DFT results

Q: What does r2SCAN give for Li$_4$NiN$_2$ (Immm)?
A: The volume per atom is 12 Å^3/atom.

Q: What does r2SCAN give for LuRuO$_4$ (P2/c)?
A: The volume per atom is 12 Å^3/atom.

Q: What does r2SCAN+rVV10 give for CsScSe$_2$ (P6$_3$/mmc)?
A: The volume per atom is 29 Å^3/atom.

Q: What does r2SCAN give for Li$_2$NiSn$_2$ (I4$_1$/amd)?
A: The volume per atom is 18 Å^3/atom.

Q: What does r2SCAN+rVV10 give for Na$_2$RuO$_3$ (C2/m)?
A: The volume per atom is 11 Å^3/atom.
When Na2RuO3 (C2/c) is measured, the volume is 11.30 Å³/atom (diffraction).

Task: estimate the r2SCAN+rVV10 result for NBT (NaBiTi$_2$O$_6$) (Cmc2$_1$).
Answer: volume per atom 12 Å^3/atom

Task: estimate the r2SCAN result for Li$_3$BeF$_5$ (Pmn2$_1$).
Answer: volume per atom 9 Å^3/atom

Task: estimate the PBE result for Gd$_2$InGe$_2$ (P4/mbm).
Answer: volume per atom 24 Å^3/atom
In the lab, Gd2InGe2 (P4/mbm) shows a volume of 22.78 Å³/atom (120 K, diffraction).

Q: What does r2SCAN+rVV10 give for Ti$_2$PSe$_2$ (R-3m)?
A: The volume per atom is 19 Å^3/atom.

Task: estimate the r2SCAN result for lithium metagermanate (Li$_2$GeO$_3$) (Pnma).
Answer: volume per atom 11 Å^3/atom
Experimentally, Li2GeO3 (Cmc21) has a volume of 10.66 Å³/atom (diffraction).

Q: What does r2SCAN give for Ti$_2$Ga$_2$Al$_3$Ge (C222)?
A: The volume per atom is 15 Å^3/atom.

Q: What does r2SCAN+rVV10 give for RbC6F (P3m1)?
A: The volume per atom is 13 Å^3/atom.

Task: estimate the r2SCAN+U result for MnFeGeO$_4$ (Cmc2$_1$).
Answer: volume per atom 11 Å^3/atom

Task: estimate the r2SCAN+U+rVV10 result for Mo2Cl9 (P1).
Answer: volume per atom 25 Å^3/atom

Task: estimate the r2SCAN result for Ba2AlMoO6 (Fm-3m).
Answer: volume per atom 12 Å^3/atom

Q: What does r2SCAN+U give for LiFe(PO4)(OH) (P-1)?
A: The volume per atom is 10 Å^3/atom.
When it is measured, the volume is 9.71 Å³/atom (293 K, diffraction).

Q: What does r2SCAN+U give for Sr$_2$CuTiO$_5$ (P4mm)?
A: The volume per atom is 13 Å^3/atom.

Q: What does r2SCAN give for Ba$_2$Pb$_2$Pa$_2$O$_{11}$ (Amm2)?
A: The volume per atom is 18 Å^3/atom.

Task: estimate the r2SCAN+rVV10 result for Lu2NBr2 (P-3m1).
Answer: volume per atom 21 Å^3/atom

Task: estimate the r2SCAN result for LiOsO3 (P321).
Answer: volume per atom 11 Å^3/atom

Q: What does PBE give for Ba$_6$Fe$_3$Ge$_5$Te$_5$ (R-3m)?
A: The volume per atom is 32 Å^3/atom.

Task: estimate the r2SCAN result for Zr$_4$Al$_3$ (P6/mmm).
Answer: volume per atom 20 Å^3/atom

Q: What does PBE give for TaMnNi$_2$ (I4/mmm)?
A: The volume per atom is 13 Å^3/atom.

Task: estimate the HSEsol result for Mg$_3$TeSe$_2$ (Imm2).
Answer: volume per atom 28 Å^3/atom

Task: estimate the r2SCAN result for Mn$_2$TlSbTe (P4mm).
Answer: volume per atom 33 Å^3/atom

Q: What does r2SCAN+U give for HgMn$_3$O$_6$ (P2/m)?
A: The volume per atom is 13 Å^3/atom.

Q: What does r2SCAN give for Cr$_7$Ni$_2$Sb$_8$ (P1)?
A: The volume per atom is 20 Å^3/atom.

Q: What does r2SCAN+U give for ferrous oxide (FeO) (Cccm)?
A: The volume per atom is 12 Å^3/atom.
Experimentally, FeO (R-3m) has a volume of 10.07 Å³/atom (8 K, diffraction).

Q: What does r2SCAN give for TlBiOF$_2$ (P4/nmm)?
A: The volume per atom is 17 Å^3/atom.

Q: What does r2SCAN give for Ti$_6$PdSb (P6$_3$/mmc)?
A: The volume per atom is 17 Å^3/atom.

Q: What does HSE06 give for TlCu$_3$S$_2$ (P-42m)?
A: The volume per atom is 26 Å^3/atom.

Q: What does HSE06 give for CaIn2S4 (P-3m1)?
A: The volume per atom is 27 Å^3/atom.
Experimentally, CaIn2S4 (Fd-3m) has a volume of 22.33 Å³/atom (diffraction).